| Formula | Space group | Case | Theory | Remark | Result | experimental value |
|---|---|---|---|---|---|---|
| MgAg₆Zn₆ (022̄1) surface | R3̄ | - | DFT-r2SCAN | - | surface energy 0.95 J m-2 | - |
| zinc-blende magnesium telluride (110) surface | - | atoms: as cut | band alignment in G0W0 (on r²SCAN's bands) | - | G0W0 ionization potential 6.40 eV; G0W0 electron affinity 2.23 eV | - |
| TiSnO4 | I41md | - | derived from a search for surface states (r²SCAN) | - | fraction of the bulk semilocal band gap retained at the surface 86 % | - |
| LaMgNi₂Ge₂ | P3̄m1 | - | DFT-r2SCAN | - | ΔHf -0.61 eV atom⁻¹ | - |
| Sc₃MgC₄ | Immm | - | DFT-r2SCAN | - | modulus of elasticity in shear 51 GPa; Young's modulus 130 GPa | - |
| InAl4Sb5 | Imm2 | (110) surface | DFT-r2SCAN | - | surface energy 0.74 J m-2 | - |
| LaNi₄Si | Cmmm | - | DFT (LDA) | - | bulk modulus B0 166 GPa | - |
| K6BeO4 | P63mc | (10-11) surface | r²SCAN+rVV10 | perhaps lowered by a distortion | surface energy 0.43 J m-2 | - |
| Cd₃ZnS₄ | P4̄3m | - | the study of doping limits (r²SCAN, against HSE06's band edges) | - | EC − EF at the n-type doping limit -0.714 eV; p-type doping limit above the VBM 0.04 eV | - |
| CdZn₄S₅ | R3m | - | G₀W₀@r²SCAN | - | computed Eg (G0W0) 3.03 eV | CdZn4S5 (alloy, F-43m): band gap 3.25 eV (film, 190 nm, optical absorption) |
| W₁₅Ru₄₈Ir | Fmm2 | isolated Ir solute atom | DFT-r2SCAN | with the Ir on Ru | solution energy E_sol of the solute -0.82 eV; dopant solution enthalpy ΔH_sol at the solid solubility limit 0.01 eV; impurity relaxation volume Ω_rel 0.4 Å3; dopant–vacancy binding energy 0.02 eV | - |
| Lu₂In | P6₃/mmc | - | DFT-r2SCAN | the magnetic order is undecided | highest magnetic moment on any atom 0.13 μ_B; saturation magnetisation μ_0M_s 0.06 T; unsigned degree of spin polarisation at EF 36 %; FM stabilisation energy against the most favourable competing order 1 meV per magnetic atom | - |
| InSiSe₃ | P3̄1m | - | r²SCAN+rVV10 | - | calculated density 5.05 g/cm3; E_hull (compound itself excluded from the hull) -52 meV atom⁻¹; atomization energy per atom 3.73 eV atom⁻¹ | - |
| Ca3SnSe4 | P4/mmm | - | G₀W₀@r²SCAN | - | computed Eg (G0W0) 0.92 eV | - |
| La2Cu2Ge3 | Cmcm | (041) surface | DFT-r2SCAN | - | electron work function 2.85 eV | - |
| hexagonal β-copper thiocyanate | - | - | DFT-HSE06 | - | computed minimum direct band gap 3.64 eV | CuSCN (rhombohedral beta-CuSCN, R3m): smallest direct gap 3.84 eV (film, UV-vis absorption) |
| Y₃Pd (031) surface | Pnma | - | DFT-r2SCAN | - | electron work function 3.34 eV | - |
| ScTeSe₄ | C2/m | - | r²SCAN+rVV10 | - | calculated density 5.23 g/cm3; E_hull (compound itself excluded from the hull) 109 meV atom⁻¹; atomization energy per atom 3.63 eV atom⁻¹; density of states at the Fermi energy 0.45 per eV per atom | - |
| tin selenohypodiphosphate | P2₁/c | - | r²SCAN+rVV10 | - | calculated density 4.97 g/cm3; E_hull (compound itself excluded from the hull) 12 meV atom⁻¹; atomization energy per atom 3.32 eV atom⁻¹ | density 5.056 g/cm³ (single crystal, calculated from X-ray cell) |
| RbInO (311̄) surface | C2/m | - | r²SCAN+rVV10 | about 0.3 eV more on a face of like energy | electron affinity at the semilocal level 1.90 eV; VBM depth below vacuum (semi-local functional) 2.79 eV | - |
| Hf₆FeGa₂ | P6̄2m | - | DFT-PBEsol | - | modulus of elasticity in shear 60 GPa; Young's modulus 155 GPa | - |
| Er₃Zn₇Ga₄ (201) surface | C2/m | - | DFT-r2SCAN | - | surface energy 1.29 J m-2 | - |
| Dy₂MgSi₂ (210) surface | P4/mbm | - | DFT-r2SCAN | - | surface energy 1.50 J m-2 | - |
| nickel disilicide (311) surface | Fm3̄m | spin polarization neglected | DFT (LDA) | - | surface energy 1.60 J m-2 | - |